DFT (PBE) predicts that copper incorporated on the iron sublattice (Cu_{Fe}) (next to 4 Co, 4 Fe and 4 Pt) in Fe5CoPt2Ni2 (Pmm2, orthorhombic) (20% Cu) (remark: doubtful) has a density of states within about 0.4 eV of the Fermi level of 1.310 states/eV per atom, a spin polarisation near the Fermi level of -13.21 %, a net spin moment of the cell of 4.517 μB and a largest spin moment on one atom of 2.622 μB.
DFT (PBEsol) predicts that a neutral Mn vacancy (site 1 of 2) in MgMn3Te4 (P-4m2) (32-atom cell) has a mean outward shift of the defect site's first shell of neighbours of -0.108 Å and a largest shift of a host atom of 0.162 Å.
PET-OMat-S (machine-learned potential) predicts that the (100) surface of RuNiSi4 (C2/m) (12.4 Å film) has a surface energy of 1.23 J/m2.
PBE+D3(BJ) gives a nanosheet of Hf2ZrTiS8 (C2/m, monoclinic) (2 layers) a hole mass (harmonic mean over directions) of 0.233 m_e.
DFT (PBE) predicts that ordered W0.5Mo0.5Si2 (C2/m, monoclinic) has a lattice constant a of 8.504 Å, a lattice constant b of 3.224 Å, a lattice constant c of 12.47 Å, a density of 7.961 g/cm³, a mean distance to the nearest neighbour of 2.607 Å and a β of the conventional cell of 106.9 °.
DFT (PBE) gives BaSrF2I2 (P2_1/m, monoclinic) a mean electron effective mass of 0.36 m_e.
Measurements on CdAl2Se4 (I-4) find a volume of 25.20 Å³/atom (diffraction). DFT (PBEsol) predicts that CdAl2Se4 (C2) has a volume of 25.3 Å³/atom.
PBE+D3(BJ) predicts that NbMoS4 (Pmma, orthorhombic) has a lattice constant a of 11.88 Å, a lattice constant b of 3.231 Å, a lattice constant c of 5.605 Å, a density of 4.896 g/cm³, a mean distance to the nearest neighbour of 2.417 Å and a mean spacing of the layers of 5.938 Å.
TPSS gives phosphorus incorporated on the carbon sublattice (P_{C}) (next to 3 Nb and 3 Ta) in ordered Ta0.5Nb0.5C (P-6m2, hexagonal) (under +1.5% of biaxial strain in the (0001) plane, 25% P) a density of states within about 0.4 eV of the Fermi level of 0.642 states/eV per atom.
DFT (PBE) predicts that a nanosheet of VSe2 (under +1.5% of biaxial strain in its plane) (remark: not the ground state) has a density of states within about 0.4 eV of the Fermi level of 0.555 states/eV per atom, a spin polarisation near the Fermi level of 5.25 % and a largest spin moment on one atom of 0.844 μB.
rev-vdW-DF2 gives a nanosheet of GeBi2Se2Te2 (R3m, rhombohedral) (1 layer) an electron affinity of 5.17 eV.
DFT (PBEsol) predicts that Zn2CdHg3Te6(010) (Cm, monoclinic) (13.4 Å film) has an ionization energy of 5.11 eV.
DFT (PBEsol) gives Fe3Co2Ni(110) (P4/mmm, tetragonal) (8.0 Å film) a density of states within about 0.2 eV of the Fermi level of 0.723 states/eV per atom, a spin polarisation near the Fermi level of -57.03 % and a largest spin moment on one atom of 2.893 μB.
DFT-LDA gives TaZrNb2W2 (Pmma, orthorhombic) a density of 12.84 g/cm³, a mean distance to the nearest neighbour of 2.791 Å, a lattice constant a of 5.354 Å, a lattice constant b of 5.288 Å, a lattice constant c of 7.544 Å and a mean distance from Ta to its 16 nearest neighbours of 3.147 Å.
DFT-LDA gives a (001) film of CoPd (about 9 Å thick ({311} on the underlying cubic axes)) a work function of 5.18 eV.
GLLB-SC predicts that SnPtS4 (P2/m, monoclinic) has a mean electron effective mass of 0.49 m_e.
DFT (PBE) predicts that InGaAl2Sb4 (I-42m) has a formation energy of -0.16 eV/atom.
DFT (PBE) predicts that aluminum incorporated on the germanium sublattice (Al_{Ge}) in GeSi2C2Sn (P3m1, trigonal) (1 in 4) (remark: doubtful) has a substitution energy of 0.29 eV.
DFT-LDA predicts that CoNiSi2(010) (Pmn2_1, orthorhombic) (15.4 Å film) has a mean distance to the nearest neighbour of 2.238 Å, a distance between the film's outermost nuclei of 14.48 Å and a shortest distance between two atoms of 2.227 Å.
r2SCAN meta-GGA predicts that Na4Ag4SeSTe2 (I4mm) has a lattice constant a of 6.145 Å and a lattice constant c of 14.69 Å.
HSE06@PBE predicts that ordered Sn0.25Si0.75(100) (Pmn2_1, orthorhombic) (10.1 Å film, hydrogen-capped) has an ionization energy of 4.94 eV.
SevenNet-0 (machine-learned potential) gives a neutral selenium antisite on the sulfur site (Se_{S}) (site 2 of 2) in Sn6S3SeTe2 (P-1, triclinic) (24-atom cell, from the pure elements) a formation energy of -0.04 eV.
As measured, NbSn0.3333 (alloy, Pm-3n) has a formation enthalpy of -21.59 kJ/mol (298 K, Knudsen effusion mass spectrometry at high temperature). MACE-MPA-0 (machine-learned potential) predicts that A15 Nb3Sn has a formation energy of -0.20 eV/atom.
DFT-LDA gives bismuth incorporated on the tellurium sublattice (Bi_{Te}) in PtTe (R-3m, rhombohedral) (1 in 14) a density of states within about 0.4 eV of the Fermi level of 0.454 states/eV per atom.
DFT (PBEsol) gives Si3GeN4O2 (P1, triclinic) an elastic Debye temperature of 716.1 K.
DFT-LDA gives silicon incorporated on the aluminum sublattice (Si_{Al}) in Ta3W3Al2 (R32, rhombohedral) (25% Si) (remark: doubtful) a density of states within about 0.4 eV of the Fermi level of 0.611 states/eV per atom.
DFT-LDA gives MnZnS2(110) (P4/mmm, tetragonal) (4.9 Å film) a mean distance to the nearest neighbour of 2.399 Å, a distance between the film's outermost nuclei of 2.822 Å and a shortest distance between two atoms of 2.367 Å.
PBE+D3(BJ) predicts that a neutral selenium antisite on the tungsten site (Se_{W}) (site 3 of 4) in ordered WS0.75Se1.25 (P3m1, trigonal) (36-atom cell) has a net spin moment of the cell of 0.092 μB and a largest spin moment on one atom of 0.025 μB.
revTPSS predicts that a neutral nitrogen vacancy defect (Vac_{N}) (site 3 of 3) in ordered Hf0.4Zr0.6N (C2/m, monoclinic) (30-atom cell) has a density of states within about 0.4 eV of the Fermi level of 0.333 states/eV per atom.
DFT-LDA predicts that VMoSTe3 (P3m1, trigonal) has a density of states within about 0.4 eV of the Fermi level of 0.454 states/eV per atom, a spin polarisation near the Fermi level of -12.85 % and a largest spin moment on one atom of 0.664 μB.
DFT (PBE) gives VMoAs2(10-10) (P-3m1, trigonal) (11.4 Å film) a mean distance to the nearest neighbour of 2.469 Å, a distance between the film's outermost nuclei of 10.67 Å and a shortest distance between two atoms of 2.379 Å.
PBE0@PBE predicts that MgZnSSe(11-20) (P3m1, trigonal) (10.1 Å film) has a calculated band gap of 4.15 eV.